First-principles data

- Sc3RhIr2Ge3 (Amm2): SevenNet-l3i5 (machine-learned potential) lowest optical phonon at the zone centre (negative if imaginary) 12.46 cm⁻¹
- In6S4Se2Te3 (Cm), lattice parameters set to Sb6S4Se2Te3 values: HSE06+D3(BJ) theoretical smallest direct gap 0.737 eV
- ScAlSi2 (P-3m1), lattice parameters set to LaAlSi2 values: HISS theoretical band gap 0.00 eV
- YNiIn (P-62m), (10-10) plane strained biaxially by +3%: r2SCAN (remark: doubtful) energy relative to the unstrained cell 13.30 meV/atom
- MgSnF6 (P312): r2SCAN energy of formation -3.16 eV/atom
- Mn3Al5 (P4/mmm): PBEsol+DMFT largest lasting moment of a d shell in the paramagnet 1.428 μB, largest instantaneous moment of a d shell 2.293 μB, mass enhancement of the quasiparticles 2.551
- Ba2HfSe4 (I4/mmm): r2SCAN (remark: doubtful) mean electron mass 0.24 m_e
- Sc2CI2 (R-3m), started as C2/m: SCAN+rVV10 mean electron mass 0.56 m_e
- Nb3Hf3GeSi2 (P-62m): r2SCAN volume 17.8 Å³/atom
- KGdTe2 (R-3m), +1.5% uniaxial strain along [1-100]: ωB97X largest spin moment on one atom 6.862 μB
- ZrRuSi (Pnma), -2.4% [001] uniaxial strain: PBEsol volume 15.8 Å³/atom; vs expt.: unstrained ZrRuSi (P-62m): volume 15.78 Å³/atom (diffraction)
- Ag4C4N4Te3S (Pm), (001) plane strained biaxially by +3%: evGW0@r²SCAN onset of strong absorption (10 per μm) 3.762 eV, reflectance at 589 nm 12.54 %, refractive index at 589 nm 2.097, refractive index at 193 nm 1.938, extinction coefficient at 193 nm 1.566
- Ca2NbO4 (I4/mmm): PBEsol+DMFT largest lasting moment of a d shell in the paramagnet 0.340 μB, largest instantaneous moment of a d shell 1.490 μB, mass enhancement of the quasiparticles 1.350
- Sc2PtGa (P4/mmm): r²SCAN+rVV10 energy of formation -1.01 eV/atom
- CoPt2Al2 (Imm2): r2SCAN density 12.16 g/cm³, mean distance to the nearest neighbour 2.469 Å, lattice constant a 2.763 Å, lattice constant b 3.685 Å, lattice constant c 13.50 Å, mean distance from the Pt site to its first shell of neighbours 2.825 Å
- BaV5O8 (P4/m): LDA density of states within about 0.4 eV of the Fermi level 0.348 states/eV per atom
- GaSe (P63/mmc): RPA@r²SCAN energy of formation -0.28 eV/atom; vs expt.: GaSe (phase not stated): formation enthalpy -158.99 kJ/mol, or -0.82391 eV/atom (298 K)
- MgAuAg (I4mm): MACE-MPA-0 (machine-learned potential) energy of formation -0.36 eV/atom
- VWTiHf2N5 (Imm2): HSE06 theoretical band gap 0.00 eV
- RuCoPbO6 (P312): r²SCAN-L net moment 0.13 μB/atom
- N (Cmcm), at 3 GPa: HSE06+D3(BJ) theoretical band gap 8.73 eV; vs expt.: N2 (Pa-3): optical gap 8.5 eV (film, 6 K, VUV absorption)
- Pt2Re2Se5Te3 (P3m1): r²SCAN+rVV10 (remark: doubtful: it includes the strain energy of another functional's geometry) energy of formation 0.02 eV/atom
- RbGeBi (P63mc): r2SCAN lattice constant a 4.314 Å, lattice constant c 13.53 Å, density 5.591 g/cm³, mean distance to the nearest neighbour 3.081 Å, shortest distance from Rb to its first shell of neighbours 3.573 Å, longest distance from Rb to its first shell of neighbours 4.314 Å
- YScN2 (C2/m): LDA volume 12.5 Å³/atom
- RbCuGeF6 (P312): PBEsol mean electron mass 0.68 m_e
- CoRuCuAl2 (P4mm), +3.6% shear, axes [001] and [100]: HSE03 density of states within about 0.2 eV of the Fermi level 0.538 states/eV per atom
- Mn2Fe3Co3 (R-3m): PBEsol (remark: doubtful) density of states within about 0.2 eV of the Fermi level 1.530 states/eV per atom, spin polarisation near the Fermi level -4.34 %, largest spin moment on one atom 1.701 μB
- In2BN3 (P3m1): r2SCAN density 6.288 g/cm³, mean distance to the nearest neighbour 1.858 Å, lattice constant a 3.266 Å, lattice constant c 16.15 Å, mean distance from the B site to its 4 nearest neighbours 1.834 Å
- Pd6CoPtNi4 (Amm2): PBEsol volume 13.0 Å³/atom
- Na3PuO4 (Fmmm), (001) plane strained biaxially by +3.6%: PBEsol (remark: without LO-TO splitting) top optical phonon 591 cm-1
- Rb2PdH6 (Fm-3m): LDA+SOC (remark: without LO-TO splitting) top optical phonon 1973 cm-1
- sphalerite-type CdSe: PBEsol bulk modulus 52 GPa; vs expt.: CdSe (P63mc): bulk modulus 53 GPa